{"compound": "PdSiSe₃", "space_group": "C2/m, monoclinic", "system": "-1% axial strain in the [100] direction", "method": "r2SCAN+rVV10", "conduction-band effective mass [m_e]": 0.38}
{"compound": "Y₃Pd₃CdIn₂", "space_group": "Amm2, orthorhombic", "method": "PET-OMat-S (machine-learned potential)", "shear modulus (VRH average) [GPa]": 28.92, "Young's modulus (Voigt–Reuss–Hill average) [GPa]": 77.51, "Poisson's ratio (Voigt–Reuss–Hill average)": 0.340, "longitudinal acoustic velocity (polycrystalline average) [km/s]": 3.921, "transverse sound velocity vt of the polycrystalline aggregate [km/s]": 1.931, "Debye temperature derived from elastic moduli [K]": 230.1}
{"compound": "EuNi₄Sb₂", "space_group": "R3̄m, rhombohedral", "method": "DFT-HSE06", "remark": "doubtful", "atomic volume [Å³ per atom]": 17.9}
{"compound": "NaAg₂PCl₆", "space_group": "R3, rhombohedral", "method": "TM", "calculated Eg (direct) [eV]": 2.372}
{"compound": "Sr₃Zn", "space_group": "P4/mmm, tetragonal", "system": "biaxial ε∥ = +3%, (001) plane", "method": "DFT-r2SCAN", "density of states within about 0.2 eV of the Fermi energy [states/eV per atom]": 0.980, "average vF [10⁵ m/s]": 3.451, "E_strained − E_unstrained [meV per atom]": 5.934, "⟨σ∥⟩ (tension positive) [GPa]": 0.823}
{"compound": "VCrP", "space_group": "P-31m", "method": "DFT-PBEsol", "density of states within about 0.4 eV of the Fermi energy [states/eV per atom]": 0.652, "shear modulus (VRH average) [GPa]": 50.13, "Young's modulus (Voigt–Reuss–Hill average) [GPa]": 132.4, "second-order elastic constant C11 [GPa]": 163.6, "second-order elastic constant C12 [GPa]": 74.62, "second-order elastic constant C13 [GPa]": 109.0}
{"compound": "K₂SrCd₂Te₄", "space_group": "C2/m, monoclinic", "system": "(010) in-plane biaxial strain of -2.4%, no out-of-plane cell relaxation", "method": "DFT-PBEsol", "E_strained − E_unstrained [meV per atom]": 6.346, "⟨σ∥⟩ (tension positive) [GPa]": -1.167}
{"compound": "Pd2Si", "space_group": "P-62m", "method": "DFT-HSE06", "density of states within about 0.2 eV of the Fermi energy [states/eV per atom]": 0.163}
{"compound": "CrAu₂", "space_group": "Pnma, orthorhombic", "method": "DFT-HSE06", "magnetization M [μB/atom]": 0.00}
{"compound": "Pb2Zr3O8", "space_group": "C2/m", "system": "on the lattice of Ca2Zr3O8", "method": "DFT-HSE06", "calculated electronic band gap [eV]": 4.06}
{"compound": "MoV₂C", "space_group": "Cmcm, orthorhombic", "method": "DFT-PBEsol", "density of states within about 0.2 eV of the Fermi energy [states/eV per atom]": 0.512}
{"compound": "Bi₂WO₆", "space_group": "C2/m, monoclinic", "system": "biaxial ε∥ = -3%, (100) plane", "method": "DFT-HSE06", "calculated electronic band gap [eV]": 3.03}
{"compound": "Fe₃GeTe₂", "space_group": "P6₃/mmc, hexagonal", "method": "DFT-HSE06", "density of states within about 0.4 eV of the Fermi energy [states/eV per atom]": 0.305, "spin polarisation in the vicinity of the Fermi level [%]": -14.30, "highest spin magnetic moment among all atomic sites [μ_B]": 3.202, "measured": "ordered moment 1.625 μB (for Fe, saturation moment per Fe at 0 K)"}
{"compound": "CoIrGeSi3", "space_group": "R3m", "method": "DFT-PBEsol", "formation enthalpy [eV/atom]": -0.45}
{"compound": "CuAu3Ag2In4Sn2", "space_group": "Pmm2", "method": "DFT-HSE06", "remark": "doubtful: it includes the strain energy of another functional's geometry", "formation enthalpy [eV/atom]": -0.09}
{"compound": "MnIrCoSn", "space_group": "F4̄3m, cubic", "system": "+1% axial strain in the [110] direction", "method": "DFT-PBEsol", "density of states within about 0.2 eV of the Fermi energy [states/eV per atom]": 0.273, "average vF [10⁵ m/s]": 6.003, "spin polarisation in the vicinity of the Fermi level [%]": 87.69, "highest spin magnetic moment among all atomic sites [μ_B]": 3.410, "E_strained − E_unstrained [meV per atom]": 0.796, "uniaxial stress (+ tensile, − compressive) [GPa]": 1.882}